DFT results

Q: What does MEAM (force field) give for 3C-SiC (F4̄3m) (under 4 GPa pressure)?
A: The volume per atom is 10.2 Å^3/atom.
As measured, SiC (F-43m) at ambient pressure has a volume of 10.35 Å³/atom (diffraction).

Task: estimate the PBE+D3(BJ) result for hexagonal CaAgAs (P6̄2m) (under biaxial strain of +1.6% in the (0001) plane, other dimensions fixed).
Answer: min. optical phonon freq. at Γ (imag. as negative) 73.92 1/cm

Task: estimate the PBE+U result for monoclinic K₂Mn₃O₄ (C2/c).
Answer: magnetization M 0.00 μB/atom

Task: estimate the MACE-MPA-0+D3(BJ) (machine-learned potential) result for trigonal HgAl₂SiO₆ (P3̄m1).
Answer: min. optical phonon freq. at Γ (imag. as negative) 41.17 1/cm

Q: What does PET-OMat-S (machine-learned potential) give for rhombohedral C₂Si₃ (R3m)?
A: The volume per atom is 11.8 Å^3/atom.

Task: estimate the LDA result for TiO2 (Pbcn) (on the lattice of SnO2).
Answer: calculated band gap 2.09 eV
Experimentally, unstrained TiO2 (phase not stated) has a band gap of 3.05 eV (above 800 K).

Q: What does LDA give for a 2D sheet of AsSbSeTe₂?
A: The calculated min. direct gap is 0.563 eV.

Q: What does rev-vdW-DF2 give for Sn2BiSb3Te8 (Cm) (+1.5% biaxial strain in the (100) plane)?
A: The length of lattice vector a is 27.35 Å, the lattice parameter b is 4.452 Å, the unit cell dimension c is 7.721 Å, the ρ is 6.504 g/cm^3, the mean nearest-neighbour distance is 3.096 Å and the shortest center-to-vertex distance in the Te coordination polyhedron is 3.015 Å.

Q: What does GGA-PBEsol give for monoclinic Ga₃AsP₂O₁₂ (C2) ((001) in-plane biaxial strain of -1.6%) (remark: doubtful)?
A: The orientationally averaged effective hole mass (harmonic average) is 3.341 m_e.

Task: estimate the GGA-PBEsol result for rutile GeO2 (P42/mnm) (+3% biaxial strain in the (001) plane).
Answer: calculated min. direct gap 1.017 eV
In the lab, unstrained GeO2 (rutile, P42/mnm) shows a band gap of 4.6 eV.

Task: estimate the r²SCAN result for Ba2Ni5Ge4 (C2/m).
Answer: shortest center-to-vertex distance in the Ba coordination polyhedron 3.370 Å and maximum distance from Ba to its first-shell neighbors 4.092 Å

Q: What does GGA-PBE give for trigonal ordered In₀.₅Ga₀.₅N (P3m1) ((101̄0) in-plane biaxial strain of +1.5%) (remark: doubtful: the gap is so narrow that the bands may be crossed or inverted)?
A: The calculated min. direct gap is 0.041 eV.
In the lab, In0.5Ga0.5N (alloy, wurtzite, P63mc) shows a band gap of 1.75 eV (film, 295 K, optical absorption).